{"compound": "KLiO", "space_group": "No. 64", "method": "DFT (r2SCAN)", "average volume per atom [Å³ per atom]": 14.5}
{"compound": "Ba2IrC2", "space_group": "No. 164", "method": "DFT (PBE)", "average volume per atom [Å³ per atom]": 23.9}
{"compound": "Li5TlB4", "space_group": "No. 164", "method": "DFT (r2SCAN)", "average volume per atom [Å³ per atom]": 13.8}
{"compound": "PdCuH2", "space_group": "No. 115", "method": "DFT (r2SCAN)", "average volume per atom [Å³ per atom]": 8.6}
{"compound": "HgIn", "space_group": "R-3m", "method": "DFT (r2SCAN)", "average volume per atom [Å³ per atom]": 25.9, "observed": "volume 24.34 Å³/atom (diffraction)"}
{"compound": "YTiTaO6", "space_group": "No. 149", "method": "DFT (r2SCAN)", "average volume per atom [Å³ per atom]": 12.4}
{"compound": "Ge(SeO3)2", "space_group": "No. 14", "method": "DFT (r2SCAN)", "average volume per atom [Å³ per atom]": 14.2}
{"compound": "YSBr", "space_group": "Pmmn", "method": "HSE06+D3", "average volume per atom [Å³ per atom]": 27.9}
{"compound": "NaInTi2O6", "space_group": "No. 26", "method": "DFT (r2SCAN)", "average volume per atom [Å³ per atom]": 10.7}
{"compound": "Ge2SeCl2", "space_group": "No. 164", "method": "r2SCAN+D4", "average volume per atom [Å³ per atom]": 24.8}
{"compound": "Li6AlSn", "space_group": "No. 123", "method": "DFT (r2SCAN)", "average volume per atom [Å³ per atom]": 17.4}
{"compound": "Sc2SeS2", "space_group": "No. 71", "method": "DFT (r2SCAN)", "average volume per atom [Å³ per atom]": 22.8}
{"compound": "Ge4As3P5", "space_group": "No. 8", "method": "optB86b-vdW", "average volume per atom [Å³ per atom]": 23.4}
{"compound": "Cs3(PF6)2I", "space_group": "R-3c", "method": "r2SCAN+rVV10", "average volume per atom [Å³ per atom]": 20.7}
{"compound": "Sn2TeSe", "space_group": "No. 40", "method": "r2SCAN+rVV10", "average volume per atom [Å³ per atom]": 30.2}
{"compound": "Mg4V3O10(AsO4)", "space_group": "No. 8", "method": "DFT (r2SCAN)", "average volume per atom [Å³ per atom]": 12.0}